crystal & symmetry & system & measured & method & remark & result \\
\hline
Ti2ZrMoGe4 & #12 & - & - & DFT (r2SCAN) & - & N(E) within ~0.2 eV of EF 0.524 states/eV per atom \\
Sb2S3 & - & 2D slab, on the lattice of Sb2Se3 & - & DFT (PBE) & - & directionally averaged hole effective mass (harmonic mean) 3.700 mₑ \\
ordered W0.75Mo0.25SeTe & #156 & - & - & DFT-LDA & doubtful: it includes the strain energy of another functional's geometry & heat of formation -0.36 eV per atom \\
ZrNb4VN6 & #156 & - & - & PET-OMat-S (machine-learned potential) & - & elastic constant C44 136.9 GPa \\
Ca2AuN & Fm-3m & - & - & DFT (PBE) & doubtful: the cell is unstable against strain in DFT & elastic constant C11 158.9 GPa; elastic constant C12 13.99 GPa; elastic constant C44 -23.81 GPa \\
ZrSnO4 & #115 & - & - & vdW-DF-cx & - & atomic volume 11.6 Å³ per atom \\
ordered Sn0.5Si0.5O2 & #141 & - & - & MACE-MPA-0 (machine-learned potential) & - & heat of formation -2.23 eV per atom \\
Sn2GeC & #115 & -2% biaxial strain in the (001) plane & - & DFT (PBE) & - & N(E) within ~0.2 eV of EF 0.256 states/eV per atom; Fermi velocity averaged over the Fermi surface 3.997 10⁵ m/s; E_strain 7.088 meV/atom; average in-plane stress (σxx + σyy)/2 (tensile > 0) -2.250 GPa \\
TaNiAl2 & #119 & -3% uniaxial strain along [001] & - & optB86b-vdW & - & N(E) within ~0.2 eV of EF 0.763 states/eV per atom; Fermi velocity averaged over the Fermi surface 3.167 10⁵ m/s; E_strain 5.596 meV/atom; stress along the uniaxial loading direction (positive for tension) -3.694 GPa \\
PtCu2Al2 & #160 & - & - & LAK & - & N(E) within ~0.2 eV of EF 0.367 states/eV per atom \\
BiTe & #225 & - & - & TPSS & - & N(E) within ~0.2 eV of EF 0.830 states/eV per atom \\
ordered Cd0.5Zn0.5S & #164 & - & - & PW91 & - & atomic volume 19.0 Å³ per atom \\
Cu3CSe & #38 & -0.8% uniaxial strain along [010] & - & DFT (PBE) & - & longest Cu bond length in the first coordination shell 2.058 angstrom; strain averaged over the two transverse directions 0.345 % \\
Na4RuIrO6 & #5 & at 2 GPa & - & MACE-MPA-0 (machine-learned potential) & - & atomic volume 11.5 Å³ per atom \\
AuAl2 & #225 & on the lattice of AuGa2 & - & DFT (PBE) & - & elastic constant C44 45.09 GPa \\
CaLa2CrO6 & #148 & - & - & PBEsol+U & - & magnetic moment 0.20 μB per atom \\
Ga2AlPAs2 & P3m1 & +1.5% biaxial strain in the (11-20) plane, other dimensions held & - & DFT (PBEsol) & - & lowest zone-centre optic mode frequency (negative when imaginary) 56.86 cm-1 \\
ordered Hf0.5Zr0.5SnO4 & #6 & - & - & DFT (PBEsol) & - & average distance from the Sn site to its 5 nearest neighbors 2.028 angstrom \\
CaZrO3 & #8 & -2.4% biaxial strain in the (010) plane & unstrained CaZrO3 (Pm-3m): volume = 12.99 Å³/atom (diffraction) & rigid-ion Morse (force field) & doubtful: it relaxed to a cell whose proportions differ from the given one's by over 8% & atomic volume 12.9 Å³ per atom \\
α-NaS & #189 & +1% uniaxial strain along [11-20] & - & DFT (PBE) & - & electron effective mass 0.36 mₑ \\
CdPbSi2O7 & #5 & - & - & DFT (PBE) & - & calculated minimum direct band gap 1.654 eV \\
Sb4Se3Te3 & P-1 & - & - & r2SCAN+D3(BJ) & - & longest Se bond length in the first coordination shell 3.139 angstrom \\
PbSrTa2O6 & P4/mmm & -0.75% biaxial strain in the (110) plane & - & DFT (PBEsol) & - & N(E) within ~0.2 eV of EF 0.364 states/eV per atom; E_strain 1.227 meV/atom; average in-plane stress (σxx + σyy)/2 (tensile > 0) -1.955 GPa \\
Ba2ScTaO6 & #123 & - & - & revPBE & doubtful: it includes the strain energy of another functional's geometry & heat of formation -3.11 eV per atom \\
FeCoPtNi & #47 & +1.6% biaxial strain in the (001) plane & - & DFT (PBE) & - & N(E) within ~0.2 eV of EF 0.743 states/eV per atom; Fermi velocity averaged over the Fermi surface 3.278 10⁵ m/s; spin polarisation in the vicinity of the Fermi level -54.44 %; maximum atom-resolved spin moment 2.925 Bohr magnetons; E_strain 6.066 meV/atom; average in-plane stress (σxx + σyy)/2 (tensile > 0) 4.673 GPa \\
GdGaO3 & #161 & - & - & hybrid DFT (HSE06) & - & calculated VBM–CBM gap 5.04 eV \\
Ge2As2STe4 & #8 & - & - & MS2 & doubtful: it includes the strain energy of another functional's geometry & heat of formation 0.01 eV per atom \\
Sc2RuFeO6 & #146 & - & - & DFT (PBEsol) & - & N(E) within ~0.2 eV of EF 0.584 states/eV per atom; spin polarisation in the vicinity of the Fermi level 44.41 %; maximum atom-resolved spin moment 3.611 Bohr magnetons \\
NaCuI2O6 & #7 & - & - & MACE-MPA-0 (machine-learned potential) & without LO-TO splitting & top zone-centre optical mode 748 cm-1 \\
Pb2SeTe & Cm & - & - & DFT (PBEsol) & doubtful & electron effective mass 0.15 mₑ \\
SbNbAs2Cl2 & #156 & - & - & r2SCAN+rVV10 & - & N(E) within ~0.2 eV of EF 0.651 states/eV per atom \\
Ta2ReMoP4 & P3m1 & - & - & PET-OMat-S (machine-learned potential) & - & heat of formation -0.66 eV per atom \\